Computed values

Calculations on ordered Mg$_{0.2}$Cd$_{0.4}$Hg$_{0.4}$Se (I$\bar{4}$m2, tetragonal) with DFT-HSE06 yield a mean atomic volume of 28.7 Å³ per atom.
With DFT (LDA), we obtain for orthorhombic SiSe2 (Ibam) (+1.5% biaxial strain in the (001) plane) (remark: doubtful: it relaxed to a cell whose proportions differ from the given one's by over 8%) a mean atomic volume of 26.5 Å³ per atom. Experiment gives unstrained SiSe2 (Ibam) a volume of 28.25 Å³/atom (diffraction).
With DFT-r2SCAN, we obtain for BaSrCrSnO6 (F-43m) a mean atomic volume of 12.7 Å³ per atom.
With PBEsol+SOC, we obtain for Nb a mean atomic volume of 17.8 Å³ per atom. When Nb (Im-3m) is measured, the volume is 18.07 Å³/atom (diffraction).
With PET-OMat-S (machine-learned potential), we obtain for Sn$_{4}$AuAgLa$_{2}$ (Amm2, orthorhombic) a mean atomic volume of 26.3 Å³ per atom.
Calculations on WGeO$_{4}$ (P4/mmm, tetragonal) with PET-OMat-S (machine-learned potential) yield a mean atomic volume of 10.1 Å³ per atom.
Calculations on In$_{6}$Rh$_{4}$Sc$_{3}$Zr$_{3}$ (Amm2, orthorhombic) (at 8 GPa) with DFT-PBEsol yield a mean atomic volume of 18.3 Å³ per atom.
Calculations on ZrTiTe6 (P-1) with rVV10 yield a mean atomic volume of 29.6 Å³ per atom.
Calculations on LaNa2BiS4 (P-1) (-3% uniaxial strain along [001]) with MACE-MPA-0 (machine-learned potential) yield a mean atomic volume of 24.9 Å³ per atom.
Calculations on PdPt$_{2}$Ca$_{3}$Sr (R$\bar{3}$m, rhombohedral) (R$\bar{3}$m configuration, 25% heteroatomic pairs) with PET-OMat-S (machine-learned potential) yield a mean atomic volume of 25.7 Å³ per atom.
With DFT-r2SCAN, we obtain for CuRu$_{2}$Co (P4/mmm, tetragonal) a mean atomic volume of 12.5 Å³ per atom.
Calculations on ZnSiP$_{2}$ (Pna2$_{1}$, orthorhombic) with DFT-r2SCAN yield a mean atomic volume of 18.9 Å³ per atom.
With DFT-PBEsol, we obtain for Ru$_{6}$WSi$_{5}$ (Cmmm, orthorhombic) a mean atomic volume of 12.8 Å³ per atom.
With PET-OMat-S (machine-learned potential), we obtain for ordered Ga$_{0.5}$Al$_{1.5}$BN$_{3}$ (P3m1, trigonal) (at 5 GPa) a mean atomic volume of 9.1 Å³ per atom.
With rVV10, we obtain for C18H12 (C2/c) (at 0.5 GPa) a mean atomic volume of 8.9 Å³ per atom. Measurements on C18H12 (C2/c) at ambient pressure find a volume of 9.49 Å³/atom (125 K, diffraction).
Calculations on WNb$_{2}$TaC$_{4}$ (R$\bar{3}$m, rhombohedral) (R$\bar{3}$m configuration, 20% heteroatomic pairs) with r2SCAN+D3(BJ) yield a mean atomic volume of 10.9 Å³ per atom.
With DFT-HSE06, we obtain for InGa3Al4N8 (P3m1) a mean atomic volume of 11.3 Å³ per atom.
Calculations on Heusler AlCo$_{2}$Ti (Fm$\bar{3}$m, cubic) (uniaxial strain ∥ [001]: +3%) with DFT-r2SCAN yield a mean atomic volume of 12.3 Å³ per atom.
Calculations on ZrS (P6$_{3}$/mmc, hexagonal) with DFT-HSE06 yield a mean atomic volume of 17.4 Å³ per atom. As measured, ZrS (P4/nmm) has a volume of 19.88 Å³/atom (diffraction).
With DFT-HSE06, we obtain for ordered In$_{0.8}$Al$_{0.2}$As (Cm, monoclinic) a mean atomic volume of 27.2 Å³ per atom.
With DFT-r2SCAN, we obtain for Mo$_{3}$NbCN$_{3}$ (P3m1, trigonal) (under biaxial strain of +0.8% in the (0001) plane) a mean atomic volume of 10.5 Å³ per atom.
Calculations on MnTiSb2 (P-3m1) with DFT-HSE06 yield a mean atomic volume of 22.2 Å³ per atom.
Calculations on Au2CoSn (Fm-3m) with DFT-PBEsol (remark: not the ground state) yield a mean atomic volume of 16.7 Å³ per atom.
Calculations on C$_{8}$H$_{10}$Sb$_{2}$ (P2$_{1}$/c, monoclinic) with rVV10 yield a mean atomic volume of 10.2 Å³ per atom.
With HSE06+D3, we obtain for TeAsBr (C2/m) a mean atomic volume of 28.8 Å³ per atom.
With DFT-r2SCAN, we obtain for Zn$_{3}$Sb$_{2}$ (P$\bar{3}$m1, trigonal) a mean atomic volume of 22.1 Å³ per atom.
Calculations on C4H6N4O3S2 (P-1) (at 3 GPa) with rVV10 yield a mean atomic volume of 9.4 Å³ per atom. In experiments on C4H6N4O3S2 (P-1) at ambient pressure, the volume is 10.81 Å³/atom (100 K, diffraction).
Calculations on B2 ScAg with DFT-r2SCAN yield a mean atomic volume of 20.0 Å³ per atom. Experiment gives it a volume of 19.86 Å³/atom (diffraction).
Calculations on NiPdMn$_{2}$Sb$_{2}$ (R3m, rhombohedral) with DFT-PBEsol yield a mean atomic volume of 17.7 Å³ per atom.
With DFT-PBEsol, we obtain for Al$_{5}$AgCu$_{4}$ (P4/mmm, tetragonal) a mean atomic volume of 13.7 Å³ per atom.
With DFT-HSE06, we obtain for Eu$_{2}$H$_{3}$Cl (P$\bar{3}$m1, trigonal) (under biaxial strain of +0.8% in the (0001) plane) a mean atomic volume of 16.3 Å³ per atom.
Calculations on Ga$_{3}$InBAs$_{5}$ (R3m, rhombohedral) (at 2 GPa) with mBEEF yield a mean atomic volume of 21.5 Å³ per atom.